DFT results

cuprite (Cu2O), +4.5% isotropic strain within the (001) plane by PET-OMAD-S+D3(BJ) (machine-learned potential) => E_strain 0.575 meV atom⁻¹, mean biaxial stress (tension positive) 0.961 GPa
fcc Pd by r²SCAN => elastic constant C44 63.23 GPa [lab value: C44 = 71.73 GPa (fcc, single crystal, 300 K, adiabatic)]
rhombohedral TaAgO3 [R3c] by vdW-DF-C09 => atomic volume 12 A^3/atom [lab value: volume = 12.10 Å³/atom (diffraction)]
Ru2BiKO6 [P4/mmm] by vdW-DF2 => density of states within about 0.2 eV of the Fermi energy 0.585 states/eV per atom